At the DFT (r2SCAN) level, cubic RuBiO3 (Pm-3m) shows a calculated band gap of 0.00 eV.

According to DFT (PBEsol), a two-dimensional crystal of vanadium oxymonochloride (VOCl) has a density of states within about 0.2 eV of the Fermi level of 0.795 states/eV per atom, a spin polarisation near the Fermi level of 99.95 % and a largest spin moment on one atom of 1.849 μB.

At the TM level, trigonal InAl5P2As4 (P3m1) (+2% [1-100] uniaxial strain) shows a mean electron mass of 0.34 electron masses.

At the DFT (r2SCAN) level, orthorhombic lanthanum sesquioxide (La2O3) (Pnma) ((100) biaxial strain, ε = -0.5%) shows a calculated smallest direct gap of 3.146 eV. Experiment gives La2O3 (C-form, Ia-3) an optical gap of 5.6 eV (film, onset of strong absorption, UV absorption edge).

According to PET-MAD-S 1.6 (machine-learned potential), orthorhombic caesium lead bromide (Pnma) has a volume of 38.5 Å³ per atom. As measured, CsPbBr3 (Pnma) has a volume of 39.83 Å³/atom (diffraction).

According to hybrid DFT (HSE06), chalcopyrite AgAlS2 (I-42d) has a calculated smallest direct gap of 3.184 eV. As measured, it has a band gap of 3.13 eV (single crystal, room-temperature gap).

According to DFT (r2SCAN), tetragonal CuCaAsF (P4/nmm) (under uniaxial strain of +1% in the [100] direction, other dimensions fixed) has a density of states within about 0.2 eV of the Fermi level of 0.395 states/eV per atom, an energy relative to the unstrained cell of 0.706 meV/atom and a uniaxial stress, positive in tension of 1.062 GPa.

At the WC level, tetragonal In5Ni (P4/mmm) shows a volume of 22.2 Å³ per atom.

At the DFT (PBEsol) level, tetragonal GaAlNi3Ta (P4mm) shows a lattice constant a of 2.841 Å, a lattice constant c of 9.260 Å, a density of 10.08 g/cm³ and a mean distance to the nearest neighbour of 2.490 Å.

According to DFT (r2SCAN), monoclinic InB3N4 (Cm) has a mean electron mass of 0.39 electron masses.

At the hybrid DFT (HSE06) level, orthorhombic divanadium phosphide (V2P) (Pnma) shows a calculated band gap of 0.00 eV.

According to LAK, cubic neptunium (Np) (Im-3m) has a calculated band gap of 0.00 eV. In experiments on Np (Pnma), the band gap is 0 eV (a metal, no gap).

At the BLYP level, hexagonal AlPd2Y (P63/mmc) ((0001) biaxial strain, ε = +2%) shows a density of states within about 0.2 eV of the Fermi level of 0.579 states/eV per atom and a mean in-plane stress, positive in tension of 2.880 GPa.

According to DFT (LDA), monoclinic InIrY (C2/m) (remark: doubtful: it includes the strain energy of another functional's geometry) has an energy of formation of -0.58 eV per atom.

According to PET-OMat-S (machine-learned potential), tetragonal RbSiTe2 (I4/mcm) has a volume of 35.4 Å³ per atom.

According to PET-OMAD-S (machine-learned potential), tetragonal MoTi2Ge2 (P4/mbm) has a shear modulus (Hill average) of 99.09 GPa, a Young's modulus (Hill average) of 246.9 GPa, an elastic constant C11 of 300.7 GPa, an elastic constant C12 of 137.3 GPa, an elastic constant C13 of 91.86 GPa and an elastic constant C33 of 235.2 GPa.